First-principles data

Crystal; Symmetry; Functional; Remark; Enthalpy of formation [eV per atom]; experiment
alpha-quartz GeO2; P3221; PBE; -; -1.50; formation enthalpy = -1.857 eV/atom (hexagonal)
LaBiIn2O6; R32; MACE-MPA-0 (machine-learned potential); -; -2.04; -
RhCuAl4; P4/mmm; PBEsol; -; -0.36; -
InGaS2; R3m; PET-MAD-S 1.6+D3(BJ) (machine-learned potential); -; -0.77; -
19H-carborundum; -; PET-OMat-S (machine-learned potential); -; -0.26; SiC (phase not stated): formation enthalpy = -65.3 kJ/mol (298 K)
Ga5P3As2; R3m; MACE-MPA-0 (machine-learned potential); -; -0.39; -
Li2ScTiRh4; R-3m; PET-OMat-S (machine-learned potential); -; -0.61; -
Li2KInF6; Fm-3m; PBEsol; -; -2.37; -
AgSn; Pm-3m; r2SCAN+D3(BJ); doubtful: it includes the strain energy of another functional's geometry; 0.19; -
cuprous aluminum tetrabromide (CuAlBr4); Cmmm; PET-MAD-S 1.6 (machine-learned potential); doubtful: it includes the strain energy of another functional's geometry; -0.97; -
Al3Ga2N3Sb2; R3m; LDA; -; -0.61; -
PbSc2NbO6; R32; PBEsol; -; -2.53; -
copper indium disulfide (CuInS2); P6_3/mmc; SevenNet-0 (machine-learned potential); -; -0.37; CuInS2 (I-42d): formation enthalpy = -222 kJ/mol (give or take 0.034, from 902 to 1,110 K, by Knudsen-cell mass spectrometry)
YSc2In2N5; Immm; PBE; -; -0.91; -
Sn3As4; P6_3/m; rev-vdW-DF2; -; 0.20; -
MgGaInO4; Imma; PBEsol; -; -2.08; -